First-principles data

At the SevenNet-l3i5 (machine-learned potential) level, W3Mn (Cmmm, orthorhombic) (remark: doubtful: it relaxed to a cell whose proportions differ from the given one's by over 8%) shows a volume per atom of 14.9 Å³ per atom.

At the hybrid DFT (HSE06) level, SrPb3S4 (R-3m) (+1% uniaxial strain along [1-100]) shows a theoretical lowest direct band-gap energy E_dir of 1.456 eV, a strain energy E_s of 0.564 meV per atom and a uniaxial stress (+ tensile, − compressive) of 0.676 GPa.

At the hybrid DFT (HSE06) level, ScSn3C3N (Pm, monoclinic) (on the lattice of GaSn3C3N) shows a theoretical lowest direct band-gap energy E_dir of 2.625 eV.

According to DFT (PBEsol), Ga2AlPSb2 (Imm2) has a formation enthalpy of -0.21 eV/atom.

According to PBEsol+DMFT, MnPd2Pt (P4/mmm, tetragonal) has a maximum long-time d-shell magnetic moment in the paramagnetic phase of 4.036 Bohr magnetons and a maximum instantaneous local moment of a d shell of 4.128 Bohr magnetons.

At the hybrid DFT (HSE06) level, Rb2CdF4 (I4/mmm) shows a theoretical lowest direct band-gap energy E_dir of 7.014 eV.

According to HISS, YTiGe (P4/nmm) has a theoretical band-gap energy of 0.00 eV.

According to DFT (r2SCAN), Ga3AlAs3Sb (R3m, rhombohedral) has a theoretical lowest direct band-gap energy E_dir of 0.318 eV.

According to DFT (r2SCAN), TaPO5 (P4/nmm, tetragonal) has a ρ of 5.824 g/cm³, an average nearest-neighbor distance of 1.609 Å, an a-axis lattice constant of 6.453 Å, a cell parameter along the c axis of 3.998 Å and a mean distance between the phosphorus site and the 4 closest atoms of 1.527 Å.

At the hybrid DFT (HSE06) level, Mg3CdTeS3 (R3m) (-1% uniaxial strain along [11-20]) shows a theoretical band-gap energy of 2.53 eV.

At the hybrid DFT (HSE06) level, CsLaS2 (R-3m, rhombohedral) (on the lattice of CsErS2) shows a theoretical lowest direct band-gap energy E_dir of 3.138 eV.

At the hybrid DFT (HSE06) level, PbFe2I6 (C2/m) (on the lattice of PbMn2I6) shows a theoretical band-gap energy of 2.89 eV.

At the hybrid DFT (HSE06) level, In2CS (P-4m2) shows a theoretical lowest direct band-gap energy E_dir of 1.198 eV.

At the DFT (PBEsol) level, Sr3GaO (Pm-3m, cubic) (remark: without LO-TO splitting) shows a highest optical phonon frequency at Γ of 245 cm-1.

According to r²SCAN0, InGaAlVAs4 (Pm, monoclinic) (+2.4% uniaxial strain along [100]) has a volume per atom of 24.4 Å³ per atom.

According to DFT (r2SCAN), potassium azide (KN3) (R-3m, rhombohedral) (+4.5% shear strain between [1-100] and [11-20]) (remark: without LO-TO splitting) has a highest optical phonon frequency at Γ of 2145 cm-1. Experimentally, unstrained KN3 (I4/mcm) has a highest zone-centre phonon of 2030 cm⁻¹ (powder, IR spectroscopy).

According to PBEsol+SOC, WMoSi2C4 (P3m1, trigonal) has an average DOS within approximately ±0.2 eV of the Fermi level of 0.386 states/eV per atom.

According to DFT (PBEsol), ScPtGa (P-6m2, hexagonal) has a wavenumber of the lowest-lying optical phonon at the Brillouin zone centre (negative if imaginary) of 103.4 cm-1, a 300 K lattice-scattering resistivity in the basal plane of 67.62 μΩ cm, a ρ_ph(300 K) along c of 28.53 μΩ cm, an electron-phonon mass enhancement parameter λ of 0.956 and a conduction-electron mean free path at 300 K of 2.911 nm.

At the DFT (r2SCAN) level, KIrTe2 (P-3m1, trigonal) shows an ε(0) of 12.0.

At the HSE06+BSE level, GeGa2O4 (Ama2, orthorhombic) (+2% biaxial strain in the (010) plane) shows an exciton binding energy (lowest direct state) of 0.625 eV, an energy of the first bright exciton of 3.989 eV and a refractive index at 589 nm including excitonic effects of 2.097.

According to DFT (r2SCAN), Sc3PdAg2 (P4/mmm, tetragonal) has an intrinsic resistivity at 300 K of 21.1 μΩ cm.

According to HISS, D03 Fe3Ge (+3% biaxial strain in the (110) plane) (remark: doubtful: the cells may be in different spin or electronic states, so their differences needn't come from the stated change; without LO-TO splitting) has a highest optical phonon frequency at Γ of 301 cm-1.

At the rev-vdW-DF2 level, CdZnSSe (P-4m2, tetragonal) shows a theoretical band-gap energy of 0.89 eV. When Cd0.5Zn0.5S0.5Se0.5 (wurtzite, P63mc) is measured, the band gap is 2.43 eV (film, 300 K, optical transmission).

According to MACE-MPA-0 (machine-learned potential), ScGaAl2N4 (P3m1, trigonal) has a bulk elastic modulus of 164 GPa.